CrB2 (space group R-3m)
functional: r2SCAN
lattice constant a: 2.904 Å
lattice constant c: 19.08 Å
density: 5.265 g/cm³
mean distance to the nearest neighbour: 1.851 Å
expt.: CrB2 (P6/mmm): density 5.2 g/cm³ (ceramic, bulk density)

AgCuSc2Se4 (space group I-42m), +1.5% strain applied along the [001] axis
functional: r2SCAN
lattice constant a: 5.976 Å
lattice constant c: 11.58 Å
density: 4.636 g/cm³
mean distance to the nearest neighbour: 2.498 Å
shortest distance from Sc to its first shell of neighbours: 2.579 Å
longest distance from Sc to its first shell of neighbours: 2.579 Å

Ni3In (space group Pm-3m)
functional: r2SCAN
lattice constant a: 3.698 Å
density: 9.550 g/cm³
mean distance to the nearest neighbour: 2.615 Å
mean distance from In to its 12 nearest neighbours: 2.615 Å
expt.: a = 3.75 Å (powder)

Ta2WMo2C5 (space group P3m1)
functional: r2SCAN
lattice constant a: 2.960 Å
lattice constant c: 14.23 Å
density: 12.27 g/cm³
mean distance to the nearest neighbour: 2.203 Å

η-Mn3N2, (001)-plane biaxial strain: +1.5%
functional: r2SCAN
lattice constant a: 3.006 Å
lattice constant c: 12.01 Å
density: 5.900 g/cm³
mean distance to the nearest neighbour: 1.988 Å
shortest distance from Mn to its first shell of neighbours: 1.927 Å
longest distance from Mn to its first shell of neighbours: 2.127 Å
expt.: unstrained Mn3N2 (I4/mmm): a = 2.977, c = 12.265 Å (powder, XRD Rietveld refinement)

ZrTaSi (space group P4/nmm)
functional: r2SCAN
lattice constant a: 3.828 Å
lattice constant c: 7.436 Å
density: 9.150 g/cm³
mean distance to the nearest neighbour: 2.745 Å
mean distance from Si to its 9 nearest neighbours: 2.770 Å

α-Zn2V2O7, (001)-plane biaxial strain: +1%
functional: r2SCAN
lattice constant a: 7.542 Å
lattice constant b: 8.346 Å
lattice constant c: 10.04 Å
density: 3.906 g/cm³
mean distance to the nearest neighbour: 1.742 Å
shortest distance from O to its first shell of neighbours: 1.660 Å
expt.: Zn2V2O7 (alpha, monoclinic, C2/c): a = 7.428, b = 8.329, c = 10.089 Å (300 K, powder XRD, on the paper's own axes)

Sr2GeO4 (space group Ama2)
functional: r2SCAN
lattice constant a: 7.916 Å
lattice constant b: 9.329 Å
lattice constant c: 5.881 Å
density: 4.770 g/cm³
mean distance to the nearest neighbour: 1.940 Å
shortest distance from O to its first shell of neighbours: 1.757 Å

fcc Cu
functional: r2SCAN
lattice constant a: 3.577 Å
density: 9.219 g/cm³
mean distance to the nearest neighbour: 2.530 Å
shortest distance from Cu to its first shell of neighbours: 2.530 Å
longest distance from Cu to its first shell of neighbours: 2.530 Å
expt.: a = 3.615 Å (fcc, precise measurement), density 8.92 g/cm³ (fcc, 298 K)

In2SnS (space group I-42d)
functional: r2SCAN
lattice constant a: 6.234 Å
lattice constant c: 12.79 Å
density: 5.083 g/cm³
mean distance to the nearest neighbour: 2.695 Å
shortest distance from S to its first shell of neighbours: 2.665 Å
longest distance from S to its first shell of neighbours: 2.665 Å

InGa2Al3P6 (space group P-4m2)
functional: r2SCAN
lattice constant a: 3.912 Å
lattice constant c: 16.62 Å
density: 3.401 g/cm³
mean distance to the nearest neighbour: 2.383 Å
shortest distance from Ga to its first shell of neighbours: 2.378 Å
longest distance from Ga to its first shell of neighbours: 2.378 Å

PtSeTe (space group C2/m)
functional: PBEsol
lattice constant a: 12.18 Å
lattice constant b: 3.898 Å
lattice constant c: 6.742 Å
density: 9.859 g/cm³
mean distance to the nearest neighbour: 2.577 Å
β of the conventional cell: 122.3 °

AsCl2Br (space group P1), at 2 GPa
functional: HSE06+D3
lattice constant a: 4.075 Å
lattice constant b: 5.369 Å
lattice constant c: 6.101 Å
density: 3.324 g/cm³
mean distance to the nearest neighbour: 2.226 Å
shortest distance from As to its first shell of neighbours: 2.186 Å

LiSc2TaO6 (space group R3), +0.75% biaxial strain in the (0001) plane
functional: HSE06
lattice constant a: 5.316 Å
lattice constant c: 14.34 Å
density: 5.306 g/cm³
mean distance to the nearest neighbour: 2.001 Å
shortest distance from Ta to its first shell of neighbours: 1.926 Å
longest distance from Ta to its first shell of neighbours: 2.065 Å

Ca2SnF8 (space group C2/m)
functional: r2SCAN
lattice constant a: 9.646 Å
lattice constant b: 7.324 Å
lattice constant c: 4.542 Å
density: 3.831 g/cm³
mean distance to the nearest neighbour: 2.065 Å
β of the conventional cell: 108.6 °

In2GaAlAs3P (space group Cm), (001)-plane biaxial strain: -2%
functional: HSE06
lattice constant a: 13.41 Å
lattice constant b: 4.045 Å
lattice constant c: 7.248 Å
density: 4.976 g/cm³
mean distance to the nearest neighbour: 2.445 Å
shortest distance from In to its first shell of neighbours: 2.524 Å

In2Ga2PAs3 (space group P3m1), under 2 GPa
functional: HSE06
lattice constant a: 4.076 Å
lattice constant c: 13.51 Å
density: 5.340 g/cm³
mean distance to the nearest neighbour: 2.472 Å
shortest distance from As to its first shell of neighbours: 2.437 Å
longest distance from As to its first shell of neighbours: 2.616 Å

Fr2NbSeCl5 (space group I4mm), -3% uniaxial strain along [001]
functional: r2SCAN
lattice constant a: 7.609 Å
lattice constant c: 10.33 Å
density: 4.414 g/cm³
mean distance to the nearest neighbour: 2.712 Å
shortest distance from Nb to its first shell of neighbours: 2.330 Å
longest distance from Nb to its first shell of neighbours: 2.580 Å

CaBeSbH (space group P3m1)
functional: r2SCAN
lattice constant a: 4.126 Å
lattice constant c: 4.726 Å
density: 4.096 g/cm³
mean distance to the nearest neighbour: 1.947 Å

AgHg2GaTe4 (space group I-42m)
functional: r2SCAN
lattice constant a: 6.462 Å
lattice constant c: 12.66 Å
density: 6.843 g/cm³
mean distance to the nearest neighbour: 2.714 Å

AgAlO2 (space group P6_3/mmc), (11-20)-plane biaxial strain: +1.5%
functional: r2SCAN
lattice constant a: 2.907 Å
lattice constant c: 12.44 Å
density: 6.151 g/cm³
mean distance to the nearest neighbour: 1.976 Å
shortest distance from Al to its first shell of neighbours: 1.920 Å
longest distance from Al to its first shell of neighbours: 1.947 Å
expt.: unstrained AgAlO2 (2H, P63/mmc): a = 2.896, c = 12.219 Å (single crystal, X-ray diffraction)

Mg2SSe (space group P-4m2), -1.2% strain applied along the [001] axis
functional: r2SCAN
lattice constant a: 4.120 Å
lattice constant c: 5.718 Å
density: 2.732 g/cm³
mean distance to the nearest neighbour: 2.487 Å
shortest distance from S to its first shell of neighbours: 2.465 Å
longest distance from S to its first shell of neighbours: 2.465 Å

Tl2ZrF6 (space group P-3m1), (0001)-plane biaxial strain: +3%
functional: r2SCAN
lattice constant a: 6.303 Å
density: 6.340 g/cm³
mean distance to the nearest neighbour: 2.191 Å
shortest distance from F to its first shell of neighbours: 2.022 Å
longest distance from F to its first shell of neighbours: 2.022 Å
strain normal to the (0001) plane: -2.769 %

Mg3ZnO4 (space group Pm-3m)
functional: r2SCAN
lattice constant a: 4.218 Å
density: 4.475 g/cm³
mean distance to the nearest neighbour: 2.109 Å
shortest distance from Mg to its first shell of neighbours: 2.109 Å
longest distance from Mg to its first shell of neighbours: 2.109 Å

HfTiZnIn (space group P4mm), (001)-plane biaxial strain: +2.4%
functional: r2SCAN
lattice constant a: 3.060 Å
lattice constant c: 7.905 Å
density: 9.120 g/cm³
mean distance to the nearest neighbour: 2.845 Å
shortest distance from Ti to its first shell of neighbours: 2.763 Å
longest distance from Ti to its first shell of neighbours: 3.060 Å

Bi2OSe2 (space group C2/m)
functional: r²SCAN+D3(BJ)
lattice constant a: 11.41 Å
lattice constant b: 4.194 Å
lattice constant c: 10.85 Å
density: 7.769 g/cm³
mean distance to the nearest neighbour: 2.476 Å
β of the conventional cell: 102.9 °

Ca2ZnNi2 (space group Immm), +1.6% biaxial strain in the (100) plane
functional: r2SCAN
lattice constant a: 4.068 Å
lattice constant b: 5.325 Å
lattice constant c: 8.884 Å
density: 4.537 g/cm³
mean distance to the nearest neighbour: 2.661 Å
shortest distance from Zn to its first shell of neighbours: 2.455 Å

NbMo3C2N2 (space group P-3m1)
functional: PBEsol
lattice constant a: 2.883 Å
lattice constant c: 11.39 Å
density: 8.768 g/cm³
mean distance to the nearest neighbour: 2.167 Å

Ca2TiO4 (space group I4/mmm)
functional: HSE06
lattice constant a: 3.816 Å
lattice constant c: 11.90 Å
density: 3.682 g/cm³
mean distance to the nearest neighbour: 2.019 Å
mean distance from Ti to its 6 nearest neighbours: 1.925 Å

Al2AsBi (space group I-42d)
functional: r2SCAN
lattice constant a: 6.023 Å
lattice constant c: 11.95 Å
density: 5.174 g/cm³
mean distance to the nearest neighbour: 2.546 Å

B8 AlP, under 4 GPa
functional: r2SCAN
lattice constant a: 3.557 Å
lattice constant c: 5.650 Å
density: 3.110 g/cm³
mean distance to the nearest neighbour: 2.492 Å
shortest distance from Al to its first shell of neighbours: 2.492 Å
longest distance from Al to its first shell of neighbours: 2.492 Å
expt.: AlP (F-43m) at ambient pressure: density 2.41 g/cm³

Mg2Zn2STe3 (space group Pmm2), +2% strain applied along the [100] axis
functional: r2SCAN
lattice constant a: 4.373 Å
lattice constant b: 8.695 Å
lattice constant c: 6.015 Å
density: 4.314 g/cm³
mean distance to the nearest neighbour: 2.554 Å
shortest distance from S to its first shell of neighbours: 2.453 Å